Calculated properties

r2SCAN meta-GGA predicts that Na₂Au₂Ge [Fdd2] has a magnetic moment per atom of 0.00 μB/atom.
a search for the first decomposition (r²SCAN), in part estimated by learned potentials gives LiTlCd₂O₄ [Cm] a first-stage gravimetric O₂ release capacity of 1.9 %.
DFT (PBE) predicts that Os₃Sn₃Si₄ [Im3̄m] has an atomic volume of 18.0 A^3/atom.
r2SCAN meta-GGA gives cesium zinc trifluoride [Pm3̄m] a mass density of 5.65 g/cc, an energy relative to competing phases of 34 meV per atom and a cohesion energy of 3.71 eV atom⁻¹.
DFT (PBE) gives ZnHf(BO₃)₂ [R3] a magnetic moment per atom of 0.00 μB/atom.
DFT (PBE) gives Zr3Si2B4 [Immm] a compression modulus of 180 GPa.
r2SCAN meta-GGA gives BaNiO₂ [Cmcm] an atomic volume of 15.7 A^3/atom. In the lab, it shows a volume of 15.66 Å³/atom (diffraction).
r2SCAN meta-GGA predicts that Ca₃Be₂Si₂B₁₂ [I4/mmm] has a mass density of 2.46 g/cc, an energy relative to competing phases of 23 meV per atom, a cohesion energy of 5.53 eV atom⁻¹ and a DOS(E_F) of 0.10 per eV per atom.
r²SCAN+U+rVV10 gives VBr₂Cl [Fddd] a maximum atomic magnetic moment μ_max of 1.81 μ_B, a magnetisation μ_0M of 0.00 T and an energy gain of the FM state over the most stable alternative spin configuration of -2 meV per magnetic atom.
HSE06 hybrid DFT gives TlAg₂PS₄ [I4̄2m] a calculated VBM–CBM gap of 2.49 eV.
r2SCAN meta-GGA gives Ba₄Ta₂O₉ [P321] an E_form of -3.21 eV atom⁻¹.
GW (G0W0 from r²SCAN) predicts that Li₇N₂Br [R3̄m] (start: r²SCAN) has a calculated VBM–CBM gap of 2.98 eV.
r2SCAN meta-GGA gives CaHg₂Al₂ [I4/mmm] a magnetic moment per atom of 0.00 μB/atom.
r2SCAN meta-GGA gives DyMoB₄ [Pbam] (remark: 4f levels left out) a calculated VBM–CBM gap of 0.30 eV.
r2SCAN meta-GGA predicts that Zr₃Ir [Pm3̄n] has an atomic volume of 19.7 A^3/atom. Experiment gives Zr3Ir (I-42m) a volume of 20.59 Å³/atom (diffraction).
r²SCAN+U gives cobalt pyroarsenate [Amm2] a calculated direct band gap of 2.85 eV.
r2SCAN meta-GGA gives BeSiS₃ [C222₁] a magnetic moment per atom of 0.00 μB/atom.
r2SCAN meta-GGA predicts that Th₄O₄Te₃ [I4/mmm] (non-spin-polarized) has an atomic volume of 21.6 A^3/atom.
DFT (PBE) gives manganese(II) nitride [P6₃/mmc] a calculated VBM–CBM gap of 0.00 eV.
r2SCAN meta-GGA gives RbRaBr₃ [Pnma] a mass density of 4.70 g/cc, an energy relative to competing phases of 29 meV per atom and a cohesion energy of 3.51 eV atom⁻¹.
HSE06 hybrid DFT gives sodium perrhenate [I4₁/a] a calculated VBM–CBM gap of 5.04 eV.
r²SCAN+U gives calcium chromite [P2₁/m] an atomic volume of 11.7 A^3/atom. Experiment gives CaCr2O4 (Pmmn) a volume of 11.79 Å³/atom (diffraction).
BEEF-vdW gives Ni₃In₂ [P6₃/mmc] an E_form of -0.13 eV atom⁻¹.
DFT (PBE) predicts that Cs₂LuCl₅ [Cmcm] has an E_form of -2.22 eV atom⁻¹.